Q: What does r²SCAN give for platinum (Pt) (Fm-3m)?
A: The volume is 15.3 Å³ per atom.
As measured, Pt (Fm-3m) has a volume of 15.09 Å³/atom (diffraction).

Q: What does LDA (VWN) give for TiAl2 (Cmmm)?
A: The N(E) within ~0.2 eV of E_F is 0.436 states/eV per atom.

Task: estimate the GGA-PBEsol result for ordered Rb0.5K0.5H (P4/mmm).
Answer: transverse elastic wave velocity in the polycrystal 2.141 km/s and θ_D from the mean sound velocity 243.6 K

Task: estimate the GGA-PBEsol result for calcium cyanamide (CaCN2) (R-3m) (-0.75% biaxial strain in the (0001) plane).
Answer: G_H 19.36 GPa, aggregate Young's modulus Y (VRH) 53.65 GPa, second-order elastic constant C11 106.0 GPa, second-order elastic constant C12 41.30 GPa and second-order elastic constant C13 59.52 GPa

Task: estimate the PET-OMat-S (machine-learned potential) result for TiNbN2 (P-6m2).
Answer: bulk elastic modulus 281 GPa

Task: estimate the SevenNet-0 (machine-learned potential) result for Na2HgS2 (I4/mmm) (remark: doubtful: the cell is unstable against strain in DFT).
Answer: second-order elastic constant C44 3.61 GPa, ν (Hill average) 0.324, isotropic aggregate V_P 2.874 km/s, transverse elastic wave velocity in the polycrystal 1.466 km/s and θ_D from the mean sound velocity 163.9 K

Q: What does GGA-PBEsol give for TaWTi2 (F-43m) (on the lattice of TaWMo2)?
A: The mean nearest-neighbour (NN) spacing is 2.744 Å and the average of the 8 shortest interatomic distances from the Ti site is 2.744 Å.

Q: What does RPBE give for PtCu3 (P-6m2)?
A: The N(E) within ~0.2 eV of E_F is 0.356 states/eV per atom and the mean carrier speed at the Fermi energy is 8.427 10⁵ m/s.

Task: estimate the rigid-ion Morse (force field) result for copper(I) oxide (Cu2O) (Pn-3m) (+1% biaxial strain in the (001) plane).
Answer: volume 12.9 Å³ per atom
In experiments on unstrained Cu2O (Pn-3m), the volume is 12.97 Å³/atom (diffraction).

Task: estimate the HSE result for KCdBi (P4/nmm) (on the lattice of KCdSb).
Answer: calculated VBM–CBM gap 0.00 eV

Task: estimate the GGA-PBEsol result for AlB2-type magnesium diboride (-2.4% biaxial strain in the (11-20) plane).
Answer: N(E) within ~0.2 eV of E_F 0.227 states/eV per atom, mean carrier speed at the Fermi energy 8.588 10⁵ m/s, direction-averaged Drude plasma frequency 7.348 eV, direction-averaged ρλ 8.524 10⁻¹⁶ Ω m², strain energy 13.56 meV/atom and average of the two in-plane principal stresses (tension taken as positive) -10.16 GPa
When MgB2 (P6/mmm) is measured, the plasma energy is 6.3 eV (roughly, along c, from the spectral weight below 1.7 eV, at room temperature, by ellipsometry and reflectivity, on a single crystal).

Task: estimate the MEAM (force field) result for hcp Mg (P63/mmc) (at 1 GPa).
Answer: lowest zone-center optical phonon frequency (negative if imaginary) 142.3 cm⁻¹